r2SCANh run on InSb2Se4Br [No. 12] finished: cell length a = 21.317 angstrom, lattice parameter b = 4.009 angstrom, c = 12.347 angstrom, β = 119.45 deg [experiment: a = 20.772, b = 4.002, c = 11.939 Å (293 K, X-ray diffraction, on the paper's own axes)]
B3LYP run on ErSi [No. 63] finished: cell length a = 4.268 angstrom, lattice parameter b = 10.500 angstrom, c = 3.813 angstrom [experiment: a = 4.19, b = 10.35, c = 3.78 Å (diffraction, on the paper's own axes)]
DFT (PBE) run on L12 TaRh3 finished: cell length a = 3.892 angstrom [experiment: a = 3.86 Å]
HSE06+D3 run on cubic vacancy-ordered double perovskite Rb2TeI6 finished: cell length a = 11.378 angstrom
DFT (r2SCAN) run on BaMgF4 [No. 36] finished: cell length a = 4.126 angstrom, lattice parameter b = 14.478 angstrom, c = 5.817 angstrom [experiment: a = 4.124, b = 14.501, c = 5.817 Å (200 K, diffraction, on the paper's own axes)]
revPBE+D3 run on full-Heusler Co2MnSi finished: cell length a = 5.552 angstrom [experiment: a = 5.645 Å]
DFT (r2SCAN) run on β-SrCN2 finished: cell length a = 3.973 angstrom, c = 15.095 angstrom [experiment: a = 3.973, c = 15.028 Å (293 K, diffraction)]
optB86b-vdW run on ScAlO3 perovskite [Pnma] finished: cell length a = 5.241 angstrom, lattice parameter b = 7.237 angstrom, c = 4.940 angstrom [experiment: a = 5.231, b = 7.2, c = 4.936 Å (293 K, diffraction, on the paper's own axes)]
DFT (r2SCAN) run on eta-TiNi3 finished: cell length a = 5.051 angstrom, c = 8.231 angstrom [experiment: a = 5.101, c = 8.307 Å (D0_24)]
BLYP run on spinel ZnCr2O4 finished: cell length a = 8.472 angstrom [experiment: a = 8.327 Å (spinel, X-ray diffraction)]
HSE06+D3 run on defect chalcopyrite HgIn2Te4 [No. 82] finished: cell length a = 6.171 angstrom, c = 12.258 angstrom [experiment: a = 6.186, c = 12.37 Å (defect chalcopyrite (uncertain), 298 K)]
AM05 run on lacunar spinel AlV4S8 [No. 216] finished: cell length a = 9.521 angstrom [experiment: a = 9.656 Å (X-ray powder diffraction)]
optB86b-vdW run on MnSn2 [No. 140] finished: cell length a = 6.606 angstrom, c = 5.382 angstrom [experiment: a = 6.66 Å (tI12)]
B3LYP run on Ag2GeS3 [No. 36] finished: cell length a = 12.222 angstrom, lattice parameter b = 7.192 angstrom, c = 6.578 angstrom [experiment: a = 11.788, b = 7.075, c = 6.343 Å (300 K, synchrotron powder XRD, on the paper's own axes)]
vdW-DF-cx run on La3CuO2S3 [Pnma] finished: cell length a = 13.925 angstrom, lattice parameter b = 3.904 angstrom, c = 12.385 angstrom [experiment: a = 14.032, b = 3.934, c = 12.521 Å (diffraction, on the paper's own axes)]
AM05 run on LaRhO3 [No. 62] finished: cell length a = 5.771 angstrom, lattice parameter b = 7.829 angstrom, c = 5.429 angstrom [experiment: a = 3.94 Å (perovskite type, on the paper's own axes)]
r2SCAN0 run on Ca3Ga3TaSi2O14 [No. 150] finished: cell length a = 8.069 angstrom, c = 4.956 angstrom [experiment: a = 8.098, c = 4.977 Å (single crystal, 100 K, single-crystal X-ray diffraction)]
r2SCAN+rVV10 run on Zn2SiO4 [No. 148] finished: cell length a = 13.901 angstrom, c = 9.269 angstrom [experiment: a = 13.96, c = 9.34 Å (willemite)]
hybrid DFT (HSE06) run on vacancy-ordered double perovskite Rb2SnBr6 [No. 225] finished: cell length a = 10.956 angstrom [experiment: a = 10.58 Å (K2PtCl6 type)]
DFT (PBE) run on LaTe3 [No. 63] finished: cell length a = 4.439 angstrom, lattice parameter b = 28.028 angstrom, c = 4.432 angstrom [experiment: a = 4.404, c = 4.421 Å (single crystal, synchrotron X-ray diffraction, on the paper's own axes)]
LAK run on AgSbO3 [No. 227] finished: cell length a = 10.387 angstrom [experiment: a = 10.25 Å]
B3LYP run on Ca2ZnSi2O7 [P-421m] finished: cell length a = 7.890 angstrom, c = 5.050 angstrom [experiment: a = 7.823, c = 5.013 Å (hardystonite)]
PBE0 run on LaRu4Sb12 [No. 204] finished: cell length a = 9.267 angstrom [experiment: a = 9.277 Å (single crystal)]
PBE0 run on Cu12Sb4S13 [No. 217] finished: cell length a = 10.390 angstrom [experiment: a = 10.327 Å (tetrahedrite)]
AM05 run on scheelite-type BaMoO4 [No. 88] finished: cell length a = 5.606 angstrom, c = 12.758 angstrom [experiment: a = 5.581, c = 12.819 Å (tetragonal, ball-milled 30 min at 850 rpm, 27 nm crystallites, powder XRD)]
DFT (PBE) run on wolframite-type NiWO4 finished: cell length a = 4.613 angstrom, c = 4.951 angstrom, β = 90.04 deg [experiment: a = 4.599, b = 5.661, c = 4.907 Å (powder, on the paper's own axes)]
HSE06+D3 run on Cr5Ge3 [I4/mcm] finished: cell length a = 9.841 angstrom, c = 4.895 angstrom [experiment: a = 9.41, c = 4.78 Å (tetragonal)]
rVV10 run on NiNb2O6 [No. 60] finished: cell length a = 14.116 angstrom, lattice parameter b = 5.760 angstrom, c = 5.082 angstrom [experiment: a = 14.023, b = 5.677, c = 5.018 Å (columbite, orthorhombic, 300 K, Pbcn setting, powder XRD, on the paper's own axes)]
r2SCAN-L run on CdI2-type PdTe2 finished: cell length a = 4.081 angstrom, c = 5.321 angstrom [experiment: a = 4.037, c = 5.132 Å (merenskyite)]
HSEsol run on LaCuOS [No. 129] finished: cell length a = 3.945 angstrom, c = 8.432 angstrom [experiment: a = 3.996, c = 8.517 Å (powder, X-ray diffraction)]
optB88-vdW run on AlB2-type NbB2 [No. 191] finished: cell length a = 3.104 angstrom, c = 3.359 angstrom [experiment: a = 3.1, c = 3.3 Å (hexagonal)]
DFT (PBE) run on Cu2ZnSnS4 [I-4] finished: cell length a = 5.467 angstrom [experiment: a = 5.434 Å (tetragonal)]